Within HSE06 hybrid DFT, rhombohedral In2Ga5Sb7 (R3m) is found to have a formation energy of -0.2 eV/atom.
tetragonal Ti3ZnCo2 (P4/mmm) was studied in DFT (PBEsol), where its formation energy equals -0.3 eV/atom.
rhombohedral zirconium disulfide (ZrS2) (R-3m) was studied in r²SCAN+D3(BJ) (remark: without LO-TO splitting), where its highest zone-center phonon equals 353 cm-1. In the lab, ZrS2 (P-3m1) shows a highest zone-centre phonon of 335 cm⁻¹ (Raman at room temperature).
Within SOGGA, monoclinic In2Te (C2/m) (-1.5% biaxial strain in the (001) plane) is found to have a volume of 28 Å³/atom.
W2Al (I4/mmm) was studied in DFT-LDA, where its computed band gap equals 0.0 eV.
Within HSE06 hybrid DFT, trigonal SrBi2O6 (P-31m) (+3% biaxial strain in the (10-10) plane) is found to have a lowest optical phonon at the zone centre (negative if imaginary) of 86.40 cm⁻¹.
orthorhombic LaRhNi (Imma) was studied in PET-OMat-S (machine-learned potential), where its shear modulus (Hill average) equals 35.53 GPa, its Young's modulus (Hill average) equals 96.50 GPa, its Poisson's ratio (Hill average) equals 0.358, its longitudinal speed of sound in a polycrystal equals 4.134 km/s, its transverse speed of sound in a polycrystal equals 1.944 km/s and its elastic Debye temperature equals 250.0 K.
Within SOGGA11, Zr8CuRuRh2 (I4/mmm) is found to have a formation energy of -0.4 eV/atom.
Within optB88-vdW, orthorhombic V2WSi6 (C222) is found to have a formation energy of -0.2 eV/atom.
Within HSE06 hybrid DFT, epsilon-iron (+2.25% shear strain between [0001] and [1-100]) is found to have a density of states within about 0.2 eV of the Fermi level of 0.796 states/eV per atom, a mean Fermi velocity of 5.351 10⁵ m/s, an energy relative to the unstrained cell of 3.094 meV/atom and a shear stress of 4.551 GPa.
orthorhombic Sn3PbSi2 (Imm2) (on the lattice of Sn3GeSi2) was studied in SG4, where its computed band gap equals 0.0 eV.
InAl3As4 (P3m1) was studied in r2SCAN meta-GGA (remark: without LO-TO splitting), where its highest zone-center phonon equals 378 cm-1.
Within SevenNet-0 (machine-learned potential), monoclinic YSc2In3Te6 (C2/m) is found to have a lowest optical phonon at the zone centre (negative if imaginary) of 29.40 cm⁻¹.
AuCuCoSn (P3m1) (at 15 GPa) was studied in r2SCAN meta-GGA, where its density of states within about 0.2 eV of the Fermi level equals 0.513 states/eV per atom, its mean Fermi velocity equals 4.172 10⁵ m/s, its Drude plasma energy (mean over directions) equals 4.209 eV, its Drude plasma energy (in the basal plane) equals 4.542 eV, its Drude plasma energy (along c) equals 3.448 eV and its resistivity times mean free path, ρλ (mean over directions) equals 13.05 10⁻¹⁶ Ω m².
Within rVV10, rhombohedral Zr3Te5Se (R3) (remark: without LO-TO splitting) is found to have a highest zone-center phonon of 210 cm-1.
hexagonal ZrCu2Ge (P6_3/mmc) was studied in DFT (PBEsol) (remark: without LO-TO splitting), where its highest zone-center phonon equals 234 cm-1.